formula, space group, case, functional, atomic volume [Å3/atom], measured
Mg4ZnS4Se, R3m, -, DFT-r2SCAN, 22.6, -
VZr3Se5Te3, P3m1, -, rVV10, 26.8, -
InAl3BP5, R3m, -, DFT-PBEsol, 19.6, -
CsCl-type CaTe, -, 0.5 GPa, SCAN, 29.6, CaTe (Fm-3m) at ambient pressure: volume = 31.93 Å³/atom (diffraction)
KHg4Bi3, P4/mmm, -4.5% (001) biaxial strain, DFT-PBEsol, 31.5, -
Ba2PtHgN, P4/mmm, -, DFT (LDA), 24.7, -
Rh5Co, P4/mmm, -, DFT-PBEsol, 13.0, -
Au4Ga3P3, P3m1, -, DFT-PBEsol, 18.4, -